Computed values

With HSE06, we obtain for Hf3Si3N8 [C2] a calculated largest energy gap near the Fermi level of 2.948 eV and a calculated E_gap (HOMO-LUMO) of 2.948 eV.
With DD-RSH-CAM, we obtain for a neutral O vacancy (site 3 of 5) in LaBSiO5 [P31] (24-atom cell) a calculated largest energy gap near the Fermi level of 6.658 eV and a calculated E_gap (HOMO-LUMO) of 6.658 eV.
With rVV10, we obtain for a neutral Ge monovacancy (site 3 of 3) in Sn2Ge3SeTe4 [Cm] (30-atom cell) a calculated largest energy gap near the Fermi level of 0.663 eV and a calculated E_gap (HOMO-LUMO) of 0.000 eV.
Calculations on CsK2Cu3Sb2 [R-3m] with MN12-SX yield a calculated largest energy gap near the Fermi level of 1.560 eV and a calculated E_gap (HOMO-LUMO) of 1.560 eV.
With HSE06, we obtain for tungstia [P-42_1m] a calculated largest energy gap near the Fermi level of 2.560 eV and a calculated E_gap (HOMO-LUMO) of 2.560 eV. Experiment gives WO3 (phase not stated) a band gap of 2.8 eV (indirect, approximate).
With PBEsol, we obtain for a neutral Ga monovacancy (site 2 of 4) in Ga4Al3As7 [Imm2] (28-atom cell) a calculated largest energy gap near the Fermi level of 0.695 eV and a calculated E_gap (HOMO-LUMO) of 0.000 eV.
With HSE06, we obtain for Zn5S2Se3 [Cm] a calculated largest energy gap near the Fermi level of 2.586 eV and a calculated E_gap (HOMO-LUMO) of 2.586 eV. Experiment gives ZnS0.4Se0.6 (alloy, F-43m) a band gap of 2.83 eV (film, optical transmittance).
With r2SCANh, we obtain for Ba2LaRuO6 [R-3] (remark: not the ground state) a calculated largest energy gap near the Fermi level of 2.009 eV, a calculated E_gap (HOMO-LUMO) of 2.009 eV and a maximum site-projected spin moment of 1.874 Bohr magnetons. Experiment gives Ba2LaRuO6 (P-1) an ordered moment of 1.96 μB (powder, for Ru, neutron diffraction).
Calculations on a neutral O monovacancy (site 1 of 2) in LuSi2TaO8 [I-4m2] (36-atom cell) with HSE06 yield a calculated largest energy gap near the Fermi level of 2.903 eV and a calculated E_gap (HOMO-LUMO) of 2.903 eV.
Calculations on Be2Cd2Zn3S7 [Cm] with evGW@r2SCAN yield a calculated largest energy gap near the Fermi level of 3.724 eV and a calculated E_gap (HOMO-LUMO) of 3.724 eV.
Calculations on a neutral Cl monovacancy (2-fold site) in Cs2AgCl7 [C2/m] (30-atom cell) with HSE06 yield a calculated largest energy gap near the Fermi level of 1.646 eV, a calculated E_gap (HOMO-LUMO) of 1.231 eV, a total spin magnetic moment of the cell of 1 Bohr magnetons and a maximum site-projected spin moment of 0.282 Bohr magnetons.
With MS1, we obtain for a neutral Mg vacancy (site 1 of 3) in Mg3CdSn2O6 [Pm] (24-atom cell) a calculated largest energy gap near the Fermi level of 0.628 eV and a calculated E_gap (HOMO-LUMO) of 0.628 eV.
With HSE06, we obtain for a neutral Ge interstitial in BeCu2GeTe4 [I-4] (40-atom cell) (remark: doubtful) a calculated largest energy gap near the Fermi level of 0.629 eV.
With HSE06, we obtain for Pb on the Tl site in Na2YTlBr6 [R3] (1 in 4) a calculated largest energy gap near the Fermi level of 2.870 eV, a calculated E_gap (HOMO-LUMO) of 1.778 eV, a total spin magnetic moment of the cell of 1 Bohr magnetons and a maximum site-projected spin moment of 0.418 Bohr magnetons.
With HSE06, we obtain for Ti on the La site (8-fold site) in lanthanum monosilicate [P2_1/c] (1 in 8) a calculated largest energy gap near the Fermi level of 3.449 eV, a calculated E_gap (HOMO-LUMO) of 3.449 eV and a total spin magnetic moment of the cell of 1 Bohr magnetons. In the lab, La2SiO5 (P21/c) shows an optical gap of 4.94 eV (undoped, indirect-allowed Tauc plot, diffuse reflectance).
Calculations on Mg2MoInO6 [R3] with LDA (remark: doubtful: the moment doesn't fit the electron count, so bands are partly filled on this k-mesh) yield a calculated largest energy gap near the Fermi level of 2.245 eV and a calculated E_gap (HOMO-LUMO) of 0.000 eV.
Calculations on Se on the S site (site 2 of 2) in Ag2ZnSnS3Te [P1] (1 in 15) with HSE06 yield a calculated largest energy gap near the Fermi level of 0.879 eV and a calculated E_gap (HOMO-LUMO) of 0.879 eV.
With vdW-DF3-opt2, we obtain for Na on the Zn site in kesterite-type CZGeS (1 in 4) a calculated largest energy gap near the Fermi level of 0.697 eV and a calculated E_gap (HOMO-LUMO) of 0.000 eV. As measured, undoped Cu2ZnGeS4 (I-4) has a band gap of 2.25 eV (single crystal, spectroscopic ellipsometry at room temperature).
Calculations on P on the S site (site 1 of 4) in AuAsS4 [P-1] (1 in 24) with HSE06+D3(BJ) yield a calculated largest energy gap near the Fermi level of 0.782 eV and a calculated E_gap (HOMO-LUMO) of 0.000 eV.
With HSE06, we obtain for Si on the B site in InAl2BP4 [C2] (1 in 6) a calculated largest energy gap near the Fermi level of 0.862 eV and a calculated E_gap (HOMO-LUMO) of 0.000 eV.
Calculations on SrBiNO5 [P1] with DD-r2SCANH+SOC yield a calculated largest energy gap near the Fermi level of 4.808 eV and a calculated E_gap (HOMO-LUMO) of 4.808 eV.
With DSH, we obtain for Ga2Al2P3As [Cmm2] a calculated largest energy gap near the Fermi level of 2.103 eV and a calculated E_gap (HOMO-LUMO) of 2.103 eV.
Calculations on neutral antisite Pb on the Br sublattice in Pb2GeBr6 [P-31m] (27-atom cell) with LDA yield a calculated largest energy gap near the Fermi level of 0.773 eV and a calculated E_gap (HOMO-LUMO) of 0.000 eV.
Calculations on a neutral Cl monovacancy (2-fold site) in a sheet of LiZnCl3 (40-atom cell) with HISS yield a calculated largest energy gap near the Fermi level of 2.618 eV, a calculated E_gap (HOMO-LUMO) of 2.123 eV, a total spin magnetic moment of the cell of 1 Bohr magnetons and a maximum site-projected spin moment of 0.109 Bohr magnetons.